Calculated properties

compound & symmetry & method & result & lab value \\
\hline
Ni2Si (nickel silicide) & Pmmn & DFT (r2SCAN) & volume 10.8 Å³/atom & Ni2Si (P63/mmc): volume 10.22 Å³/atom (diffraction) \\
HfVPt6 & P4/mmm & DFT (r2SCAN) & site moments (V) 1.73 μB & - \\
Tl3PaSn2S6 (thallium protactinium tin sulfide) & C2/m & r²SCAN with spin–orbit coupling & valence spin splitting 0.00 meV; valence spin splitting coefficient α 0.00 eV Å; conduction spin splitting 0.00 meV; conduction spin splitting coefficient α 0.00 eV Å & - \\
La-Rh-Cu compound La2Rh3Cu & R-3m & DFT (r2SCAN) & electrons per atom (filled shells, La 5d) 2.3; band centre from the Fermi level (filled shells, La 5d) -2.75 eV; electrons per atom (filled shells, La 4f) 0.3; band centre from the Fermi level (filled shells, La 4f) -1.96 eV; electrons per atom (filled shells, Rh 4d) 8.3; band centre from the Fermi level (filled shells, Rh 4d) -2.32 eV & - \\
La-Y-Rh-Ga compound LaYRhGa & Amm2 & DFT (r2SCAN) & field gradient Vzz (Rh) -16.0 ×10²¹ V/m²; field gradient's asymmetry (Rh) 0.84; field gradient Vzz (Ga) -1.48 ×10²¹ V/m²; field gradient's asymmetry (Ga) 0.77; quadrupole coupling size (Ga) 6.13 MHz; highest NQR line (Ga) 3.36 MHz & - \\
Au-Ga compound Au7Ga & Fm-3m & DFT (r2SCAN) & calculated band gap 0.00 eV & - \\
Sc4GeAs2S & P2/m & DFT (r2SCAN) & permittivity at 633 nm (ε1) 7.5; permittivity at 633 nm (ε2) 13 & - \\
Ag5(SeO4)F2 & Amm2 & DFT (r2SCAN) & plasma frequency 2.76 eV; rms Fermi velocity 7.84 ×10⁵ m/s; resistivity times mean free path 50.9 ×10⁻¹⁶ Ω m²; lowest plasma frequency 1.67 eV; highest plasma frequency 3.39 eV; resistivity times mean free path along best axis 35.6 ×10⁻¹⁶ Ω m² & - \\